First-principles data

1. mercurous iodide (I4/mmm, No. 139): HSE06+D3 computed band gap E$_{g}$ 2.6 eV [observed: band gap 2.37 eV (at 300 K, by optical absorption, on a single crystal)]
2. AgAuNiSn (P3m1, No. 156): rev-vdW-DF2 mean atomic volume 18 Å³/atom
3. AgIn (P6/mmm, No. 191): PBEsol power reflection coefficient at 589 nm 78.40 %, refractive index at a wavelength of 589 nm 1.664, Im(ñ) at 589 nm 4.870, refractive index at a wavelength of 193 nm 0.793, Im(ñ) at 193 nm 1.418
4. CuGaSe2 (P42/m): PBEsol m$_{e}$* 0.55 m_e
5. HfO2 (Pa-3): PBEsol (remark: doubtful: two programs disagree under PBEsol) Im(ñ) at 193 nm 1.618
6. CoFeZr$_{2}$ (P4/mmm, No. 123): LDA (remark: doubtful: it includes the strain energy of another functional's geometry) ΔE$_{f}$ -0.3 eV/atom
7. CSe2 (Cmce), at 4 GPa: HSE06+D3(BJ) computed band gap E$_{g}$ 1.8 eV
8. Fe$_{2}$InY$_{2}$ (Cmmm, No. 65), (010)-plane biaxial strain: -1.6%: r2SCAN D(E) averaged from about 0.2 eV below to about 0.2 eV above E$_{F}$ 0.802 states/eV per atom, strain-induced change in total energy 5.047 meV per atom, mean biaxial stress (tension positive) -2.473 GPa
9. Cl$_{3}$Si (R$\bar{3}$, No. 148): HSE06+D3 computed band gap E$_{g}$ 6.4 eV
10. Cl$_{6}$LuNa$_{3}$ (R$\bar{3}$, No. 148): PBEsol wavenumber of the lowest-lying optical phonon at the Brillouin zone centre (negative if imaginary) 73.25 cm-1, average high-frequency dielectric constant 2.705, long-wavelength refractive index n$_{∞}$ averaged over polarisation directions 1.645, optical anisotropy Δn (n$_{e}$ − n$_{o}$) 0.040
11. Al$_{7}$As$_{6}$GaP$_{2}$ (Pm, No. 6), (100)-plane biaxial strain: -2%: GFN1-xTB (tight binding) mean atomic volume 21 Å³/atom
12. 4H-silicon: optB88-vdW computed band gap E$_{g}$ 0.9 eV [observed: Si (cubic, Fd-3m): band gap 1.12 eV (298 K)]
13. Al$_{5}$Co$_{4}$Ta (P4/mmm, No. 123): r2SCAN mean atomic volume 12 Å³/atom
14. nickel monosilicide (C2/m, No. 12): HSE06 mean atomic volume 12 Å³/atom [observed: NiSi (Pnma): volume 12.15 Å³/atom (diffraction)]
15. C$_{3}$H$_{20}$N$_{4}$Te$_{10}$ (Fmm2, No. 42): HSE06+D3 computed band gap E$_{g}$ 1.1 eV
16. I$_{6}$NbV (P$\bar{3}$1m, No. 162), +1.5% strain applied along the [11$\bar{2}$0] axis: r2SCAN+D3(BJ) c lattice constant 6.511 Å, theoretical density 5.158 g/cm^3, average nearest-neighbor distance 2.801 Å, shortest Nb–X distance (X in the first shell) 2.799 Å, longest Nb–neighbour distance in the first coordination sphere 2.802 Å, average strain perpendicular to the loading direction -0.211 %
17. CrHf$_{2}$N$_{4}$Ti (Cmmm, No. 65): PBEsol+DMFT maximum PM-phase persistent d-shell moment 2.421 μB, largest equal-time local magnetic moment of any d shell 2.736 μB
18. InYZn (P$\bar{6}$m2, No. 187): HSE06 (remark: doubtful: it includes the strain energy of another functional's geometry) ΔE$_{f}$ -0.5 eV/atom
19. FeIrNb$_{4}$Ta$_{2}$ (Pm, No. 6): LDA computed band gap E$_{g}$ 0.0 eV
20. CGa$_{2}$Mo$_{2}$ (P6$_{3}$/mmc, No. 194): PET-OMAD-S (machine-learned potential) shear modulus (VRH average) 40.55 GPa, modulus of elasticity (Hill average) 110.6 GPa, C11 180.4 GPa, C12 74.39 GPa, C13 117.5 GPa, C33 323.1 GPa
21. RhTa$_{5}$ (Cmmm, No. 65), +1% strain applied along the [100] axis: PET-OMAD-S (machine-learned potential) mean atomic volume 17 Å³/atom
22. BaO$_{8}$Sr$_{5}$Zr (Immm, No. 71): r2SCAN m$_{e}$* 0.61 m_e
23. Ir$_{4}$Pd$_{5}$ (I4/mmm, No. 139): r2SCAN mean atomic volume 15 Å³/atom
24. CoLa$_{5}$Sn (P4/mmm, No. 123), (001)-plane biaxial strain: -3.6%: r2SCAN mean atomic volume 29 Å³/atom